* GaAlN2 (P4/mmm), (110) surface, 4.1 Å film: GGA-PBEsol specific surface energy 1.24 J/m^2
* Ni2Fe3 (No. 12): LDA net spin moment 1.80 μB/atom; vs experimental value: Fe0.6Ni0.4 (alloy, Fm-3m): saturation moment per atom 1.78 μB (magnetisation)